Calculated properties

orthorhombic zinc germanium dinitride by MACE-MPA-0 (machine-learned potential) → V/N 11.8 Å3/atom [measured: volume = 11.40 Å³/atom (diffraction)]